zeta′-Au5Sn (under uniaxial strain of -0.75% in the [0001] direction) was studied in DFT-PBEsol, where its wavenumber of the lowest-lying optical phonon at the Brillouin zone centre (negative if imaginary) equals 43.51 cm⁻¹. Within r2SCAN+D4, MgCdSeS (Cc) is found to have a V/N of 25.4 A^3/atom. Within DFT-HSE06, CaAgGa2Ge (I4mm) is found to have a computed VBM–CBM gap of 0.00 eV. LaCu2Si3 (P6/mmm) was studied in DFT-PBEsol, where its bulk modulus K equals 117 GPa. Be3ZnSe4 (P-43m) ((110) in-plane biaxial strain of +0.5%) was studied in DFT-r2SCAN, where its computed E_g^dir equals 3.140 eV. Within DFT-PBEsol, TaWGe2Si2 (Cmmm) is found to have an E_form of -0.30 eV/atom. KAgSe (Cmcm) was studied in r2SCAN+SOC, where its computed E_g^dir equals 2.506 eV. ZrAgAl (I4mm) was studied in DFT-PBEsol, where its E_form equals -0.31 eV/atom. Within TM, ScRhPt2 (P4/mmm) is found to have a V/N of 15.2 A^3/atom. SrZrPt2 (P4/mmm) was studied in DFT-PBEsol, where its C33 equals 162.7 GPa, its C44 equals 31.28 GPa, its ν_H equals 0.321, its longitudinal wave velocity of the polycrystalline aggregate equals 3.674 km s⁻¹, its polycrystalline transverse sound velocity equals 1.885 km s⁻¹ and its Debye temperature from elastic constants equals 227.1 K. When AgAlO2 (P63/mmc) is measured, the volume is 11.09 Å³/atom (diffraction). delafossite AgAlO2 (R-3m) was studied in SCAN+rVV10, where its V/N equals 10.9 A^3/atom. CaMnCr4Se8 (F-43m) (+1% axial strain along [111] at fixed cross-section) was studied in r2SCAN+rVV10, where its computed VBM–CBM gap equals 0.88 eV.